First-principles data

When UB4 (P4/mbm) is measured, the volume is 9.97 Å³/atom (diffraction). With r²SCAN, we obtain for UB₄ (P4/mbm) a V/N of 10.1 Å3/atom.

With GGA-PBE, we obtain for Hf3Rh2Si3 (Cmcm) a V/N of 16.4 Å3/atom.

With r2SCAN+U+rVV10, we obtain for Rb₄Fe₃Cl₁₂ (R3̄m) a V/N of 25.9 Å3/atom.

With r2SCAN+U, we obtain for LiMgFeF₆ (P4̄2₁m) a V/N of 10.9 Å3/atom.

With r2SCAN+rVV10, we obtain for laurionite-type Sr(OH)I a V/N of 21.7 Å3/atom.

As measured, GdAs (Fm-3m) has a volume of 25.08 Å³/atom (diffraction). With GGA-PBE, we obtain for rock-salt GdAs a V/N of 25.6 Å3/atom.

With r2SCAN+U, we obtain for Y₃ScO₆ (R3̄) a V/N of 14.1 Å3/atom.

With r²SCAN, we obtain for Fe₂VS₄ (P1̄) a V/N of 16.6 Å3/atom.

With r²SCAN, we obtain for Li2TcCl6 (P-31m) a V/N of 20.5 Å3/atom.

Experiment gives SmTl (Pm-3m) a volume of 28.09 Å³/atom (diffraction). Calculations on SmTl (Cmcm) with GGA-PBE yield a V/N of 29.3 Å3/atom.

With r²SCAN, we obtain for NiRh₂S₄ (Fd3̄m) a V/N of 16.1 Å3/atom.

Calculations on KBi₂O₃Cl (P6mm) with r2SCAN+rVV10 yield a V/N of 26.1 Å3/atom.

With r2SCAN+D3, we obtain for Cs₃Bi₃O₈ (P3̄m1) a V/N of 21.2 Å3/atom.

With r²SCAN, we obtain for U2BN (P-3m1) a V/N of 14.4 Å3/atom.

Calculations on TlBiSBr₂ (P2₁/m) with rev-vdW-DF2 yield a V/N of 32.1 Å3/atom.

Measurements on K3Cu3P2 (R-3m) find a volume of 23.53 Å³/atom (diffraction). With HSE, we obtain for K₃Cu₃P₂ (R3̄m) a V/N of 23.9 Å3/atom.

Measurements on Tb2O3 (C2/m) find a volume of 14.19 Å³/atom (diffraction). With r²SCAN, we obtain for Tb2O3 (P63/mmc) a V/N of 14.1 Å3/atom.

As measured, Na3OCl (Pm-3m) has a volume of 18.18 Å³/atom (diffraction). Calculations on Na3OCl (Pm-3m) with r²SCAN yield a V/N of 17.8 Å3/atom.

In experiments on MnO (Fm-3m), the volume is 11.02 Å³/atom (diffraction). With r2SCAN+U, we obtain for MnO (Cmcm) a V/N of 12.7 Å3/atom.

Calculations on MgIrO3 (R-3) with r2SCAN+rVV10 yield a V/N of 10.6 Å3/atom.

In experiments on YN (Fm-3m), the volume is 14.50 Å³/atom (diffraction). Calculations on rock-salt YN (Fm3̄m) with r²SCAN yield a V/N of 14.7 Å3/atom.

With r²SCAN, we obtain for half-Heusler LiCdP (F4̄3m) a V/N of 18.9 Å3/atom.

With r2SCAN+rVV10, we obtain for La₄BiO₄Cl (Cmmm) a V/N of 21.9 Å3/atom.

With r²SCAN, we obtain for Na2MgF4 (Pbam) a V/N of 11.7 Å3/atom.